DFT results

| crystal | symmetry | system | theory | remark | result | lab value |
|---|---|---|---|---|---|---|
| Cu2O | Pn-3m, cubic | +2% strain applied along the [110] axis | DFT-PBE | - | reciprocal of the direction-averaged inverse hole effective mass 0.450 m0; E(ε) − E(0) 0.408 meV atom⁻¹; longitudinal stress in uniaxial tension (+) or compression (−) 0.503 GPa | unstrained Cu2O (cuprite, Pn-3m): hole mass 0.7 m_e (single crystal, 1.2 K, magneto-absorption up to 32 T with exciton level fit) |
| CdHgZnS3 | P3m1 | - | DFT-PBEsol | - | reciprocal of the direction-averaged inverse hole effective mass 0.186 m0; G_VRH 19.86 GPa; E_VRH 54.04 GPa; elastic stiffness coefficient c11 93.03 GPa; elastic stiffness coefficient c12 49.03 GPa | - |
| cubic double perovskite Sr2AlSbO6 | - | +2.25% strain applied along the [110] axis | DFT-PBEsol | - | reciprocal of the direction-averaged inverse hole effective mass 0.971 m0 | - |
| YScAl2N4 | Pmm2, orthorhombic | - | DFT-PBEsol | - | reciprocal of the direction-averaged inverse hole effective mass 0.420 m0 | - |
| ilmenite CdSnO3 | R-3, rhombohedral | under uniaxial strain of +2.4% in the [0001] direction, other dimensions fixed | DFT-PBEsol | doubtful | reciprocal of the direction-averaged inverse hole effective mass 2.367 m0 | - |
| ordered Hf0.25Zr0.5Ti0.25O2 | Pm, monoclinic | -2.4% (001) biaxial strain | DFT-PBEsol | - | reciprocal of the direction-averaged inverse hole effective mass 1.693 m0; E(ε) − E(0) 11.25 meV atom⁻¹; mean biaxial stress (tension positive) -6.783 GPa | - |
| GaSc4Al2N7 | I4mm, tetragonal | - | DFT-PBE | - | reciprocal of the direction-averaged inverse hole effective mass 0.356 m0 | - |
| Pb2ZrSnO6 | Cm | - | mBJ | doubtful | reciprocal of the direction-averaged inverse hole effective mass 1.281 m0 | - |
| ordered Zr0.5Ti0.5O2 | I4_1/amd, tetragonal | +1% (100) biaxial strain | DFT-PBE | - | reciprocal of the direction-averaged inverse hole effective mass 3.040 m0; E(ε) − E(0) 2.533 meV atom⁻¹; mean biaxial stress (tension positive) 3.222 GPa | - |
| CsKHCl | P4mm, tetragonal | -1.2% strain applied along the [001] axis | DFT (LDA) | - | reciprocal of the direction-averaged inverse hole effective mass 1.015 m0 | - |
| LiNbO2 | P63/mmc | at 4.5 GPa | DFT-PBE | - | reciprocal of the direction-averaged inverse hole effective mass 0.648 m0 | - |
| Hf3GeO8 | Pmm2, orthorhombic | - | DFT-PBE | doubtful | reciprocal of the direction-averaged inverse hole effective mass 1.798 m0 | - |
| ordered CuIn0.5Al0.5O2 | P2/m, monoclinic | - | DFT-PBE | - | reciprocal of the direction-averaged inverse hole effective mass 1.213 m0 | - |
| Mg4GeSiO8 | P3m1 | - | MS2 | - | reciprocal of the direction-averaged inverse hole effective mass 3.663 m0 | - |
| Ga5AlAs6 | Cm, monoclinic | +1% (001) biaxial strain | DFT-PBE | doubtful: the gap is so narrow that the bands may be inverted | reciprocal of the direction-averaged inverse hole effective mass 0.052 m0 | - |
| Mg2NCl | R-3m, rhombohedral | +4.5% [11-20]/[1-100] shear strain | DFT (LDA) | doubtful | reciprocal of the direction-averaged inverse hole effective mass 0.651 m0 | - |
| Na2ZnO2 | Ibam, orthorhombic | - | PBEsol+D3(BJ) | doubtful | reciprocal of the direction-averaged inverse hole effective mass 1.323 m0 | - |
| AgGaSSe | Pc, monoclinic | P1 atomic arrangement with 50% mixed pairs | DFT-r2SCAN | - | reciprocal of the direction-averaged inverse hole effective mass 0.324 m0 | - |
| YAlN2 | Pm, monoclinic | constrained to the ScAlN2 lattice | DFT-PBE | doubtful: the gap is so narrow that the bands may be inverted | reciprocal of the direction-averaged inverse hole effective mass 0.441 m0 | - |
| ordered Sn0.1Si0.4Ge0.5 | I-4, tetragonal | -0.5% strain applied along the [001] axis | GFN1-xTB (tight binding) | - | reciprocal of the direction-averaged inverse hole effective mass 0.168 m0; E(ε) − E(0) 0.136 meV atom⁻¹; longitudinal stress in uniaxial tension (+) or compression (−) -0.363 GPa | - |
| ordered Hf0.75Ti0.25O2 | C222, orthorhombic | - | LAK | doubtful | reciprocal of the direction-averaged inverse hole effective mass 3.095 m0 | - |
| cubic perovskite RbPbI3 | - | constrained to the CsPbI3 lattice | WC | - | reciprocal of the direction-averaged inverse hole effective mass 0.135 m0 | - |
| PbSiCl6 | P312 | +0.75% shear strain between [11-20] and [0001] | DFT-r2SCAN | doubtful | reciprocal of the direction-averaged inverse hole effective mass 2.829 m0 | - |
| ordered Mg0.5Cd0.5Te0.75Se0.25 | C2, monoclinic | -1% (001) biaxial strain | PW91 | - | reciprocal of the direction-averaged inverse hole effective mass 0.301 m0 | - |